Computed values

Crystal & Symmetry & Case & Functional & Remark & Result & experiment \\
\hline
Zr4W3Mo3Re2 & R-3m & - & DFT (r2SCAN) & - & magnetic moment 0.0 μB per atom & - \\
NiCd$_4$(100) surface & Im-3m & no spin & DFT (r2SCAN) & - & E$_{vac}$ − E$_F$ 3.8 eV & - \\
PbIn32Sn8S31 & R3 & - & DFT (r2SCAN) & - & formation energy per atom -0.6 eV atom⁻¹ & - \\
InGaS2 & Pmn21 & - & DFT (r2SCAN) & - & static relative permittivity ε$_r$ screening a point charge 12.5 & - \\
LiCaV$_3$MoO$_{12}$ & C2/m & - & r²SCAN+rVV10 & - & volumetric mass density 3.75 g/cm3; cohesion energy 5.85 eV atom⁻¹ & - \\
Ca$_3$SbBO$_3$ & P6$_3$/mmc & - & r²SCANh & - & formation energy per atom -2.6 eV atom⁻¹ & - \\
Rb2CuVTe2Se2 & Fdd2 & - & r²SCAN+rVV10 & - & incompressibility 19 GPa & - \\
SrHfSb$_2$ & R-3m & - & DFT (r2SCAN) & - & V/N 30 Å³ per atom & - \\
CaGeO$_3$ & I4$_1$/a & - & DFT (r2SCAN) & - & formation energy per atom -2.5 eV atom⁻¹ & CaGeO3 (P-1): formation enthalpy -1280 kJ/mol (298 K, thermochemical tables) \\
Sr$_3$V$_2$O$_8$ & R-3 & - & hybrid DFT (HSE06) & - & theoretical smallest direct band-gap energy E$_g$,dir 5.50 eV & Sr3V2O8 (R-3m): optical gap 3.75 eV (powder, diffuse reflectance edge) \\
KBa$_3$CdAsS$_3$(11-20) surface & R3m & - & DFT (r2SCAN) & - & specific surface energy 0.6 J m⁻² & - \\
YBi$_2$O$_4$Cl & P4/mmm & - & r²SCAN+rVV10 & - & formation energy per atom -2.3 eV atom⁻¹ & - \\
Y$_6$RuO$_{12}$ & R-3 & - & DFT (r2SCAN) & the magnetic order is undecided & largest atom-resolved magnetic moment 1.10 μ_B; saturation magnetisation μ_0M_s 0.09 T; lowest energy among non-FM spin configurations, referenced to FM 1 meV per magnetic atom & - \\
Au$_4$Ge$_3$P$_5$ & Pc & - & DFT (r2SCAN) & - & V/N 20 Å³ per atom & - \\
IrSiTe & Pbca & - & r²SCAN+rVV10 & - & incompressibility 151 GPa & - \\
PbS2 & I4/mcm & - & r²SCAN+rVV10 & - & theoretical smallest direct band-gap energy E$_g$,dir 1.00 eV & - \\
HfPt$_2$(331) surface & Fm-3m & - & DFT (r2SCAN) & - & specific surface energy 1.1 J m⁻² & - \\
Ru6PdPt6Au8 & C2/m & - & DFT (r2SCAN) & - & magnetic moment 0.0 μB per atom & - \\
CdMoTeO$_6$ & P-42$_1$m & - & DFT (r2SCAN) & - & magnetic moment 0.0 μB per atom & - \\
PbAl4O7 & C2/c & - & DFT (r2SCAN) & - & incompressibility 117 GPa & - \\
ordered Hf$_{0.5}$Zr$_{0.5}$Ni$_3$(10-10) surface & P6$_3$/mmc & no spin & DFT (r2SCAN) & - & specific surface energy 2.4 J m⁻² & - \\
P$_2$O$_5$ & C2/c & - & DFT (r2SCAN) & - & shear modulus G 103 GPa; E 260 GPa & P2O5 (amorphous): shear modulus 12.1 GPa, Young's modulus 31.1 GPa \\
Pa$_2$Sc$_6$C$_7$ & Fm-3m & - & DFT (r2SCAN) & the magnetic order is undecided & largest atom-resolved magnetic moment 0.13 μ_B; saturation magnetisation μ_0M_s 0.10 T; spin polarization ratio at the Fermi energy (absolute value) 29 % & - \\
Rb5Li4CuMg2Zn3TeS9 & P1 & - & r²SCAN+rVV10 & - & incompressibility 33 GPa & - \\
Cs$_2$PtTe$_2$ & Immm & - & r²SCAN+rVV10 & - & magnetic moment 0.0 μB per atom & - \\
Zn2(NH2)F3 & Pmmn & - & hybrid DFT (HSE06) & - & magnetic moment 0.0 μB per atom & - \\
Lu$_2$Sc$_2$O$_4$(OH)$_2$Se & R3m & - & vdW-DF-cx & - & volumetric mass density 6.38 g/cm3; energy relative to the most stable decomposition products 62 meV per atom & - \\
ordered Hf$_{0.5}$Zr$_{0.5}$C & I4$_1$/amd & - & DFT (r2SCAN) & - & incompressibility 238 GPa & - \\
YSc$_2$Ge$_6$SbTe$_{12}$ & C2/m & anion: Te & r²SCAN+rVV10 & - & hydrolysis energy (forming H$_2$Te) -0.72 eV per H₂O & - \\
RbGaGe$_4$Se$_{10}$ & P-1 & - & the study of doping limits (r²SCAN+rVV10, against HSE06's band edges) & - & n-type doping limit below the CBM 0.54 eV; p-type doping limit above the VBM 0.74 eV; doping limit (lesser of n-type and p-type) 0.54 eV & - \\
Gd$_6$O(CO$_3$)$_6$(OH)$_4$ & P3 & - & DFT (r2SCAN) & - & formation energy per atom -2.4 eV atom⁻¹ & - \\
NaHfO(AsO4) & Pna21 & - & DFT (r2SCAN) & - & V/N 16 Å³ per atom & - \\